Compound  Space group  System  Functional  Remark  Result  experiment
PtInTl  F-43m  -  DFT-r2SCAN  -  V/N 23.2 Å3/atom  -
ZnGeN2  R3m  (0001) in-plane biaxial strain of +1.6%  DFT-PBEsol  -  strain energy 6.267 meV atom⁻¹; average in-plane stress (σxx + σyy)/2 (tensile > 0) 5.489 GPa  -
GaB5N3Sb3  C2  -  PBE+D3(BJ)  -  V/N 18.2 Å3/atom  -
Al2Cu  P-3m1  +1.5% uniaxial strain along [1-100]  EAM (force field)  doubtful: it relaxed to a cell whose proportions differ from the given one's by over 8%; without LO-TO splitting  highest Γ-point phonon frequency 328 cm⁻¹  -
wurtzite CuI  P63mc  +3% uniaxial strain along [0001], other dimensions held  DFT-PBEsol  -  calculated Eg^dir 0.912 eV  unstrained CuI (sphalerite, F-43m): band gap 3.06 eV (298 K)
Ga3AlN3P  P3m1  +1.5% biaxial strain in the (0001) plane  PBE+D3(BJ)  -  DOS near EF (about ±0.2 eV) 0.059 states/eV per atom  -
CsCl-type CoSi  Pm-3m  (111) in-plane biaxial strain of +3.6%  PET-OMat-S (machine-learned potential)  -  lowest zone-centre optic mode frequency (negative when imaginary) 181.5 cm⁻¹  -
GeC7  P-43m  -  PBE+D3(BJ)  -  V/N 7.1 Å3/atom  -
HfNbSe4  P2/m  at 1 gigapascals  r²SCAN+D3(BJ)  -  longest Se bond length in the first coordination shell 2.642 Å; volume change -2.595 %  -
Cs2AuInCl6  P4/mmm  -  PET-OMAD-S (machine-learned potential)  -  elastic stiffness constant C44 8.80 GPa  -
AlBN2  P3m1  -0.8% biaxial strain in the (0001) plane  DFT (LDA)  -  calculated bandgap energy 3.91 eV  -
w-BAs  -  -  DFT-PBE  -  V/N 13.9 Å3/atom  BAs (F-43m): volume 13.63 Å³/atom (diffraction)
CdGa2As2  Cmmm  -  MS2  -  calculated bandgap energy 0.00 eV  -
ordered Hg0.5Mg0.5S  P3m1  +1% axial strain in the [0001] direction  DFT-PBE  -  strain energy 0.486 meV atom⁻¹; σ (uniaxial, tension positive) 0.649 GPa  -
YScInN3  Cm  +4.5% shear strain between [001] and [010]  mBJ  -  hole effective mass (harmonic mean over directions) 0.566 m_0  -
ordered Sn0.25Si0.25Ge0.5  P3m1  -  PET-OMat-S (machine-learned potential)  without LO-TO splitting  highest Γ-point phonon frequency 365 cm⁻¹  -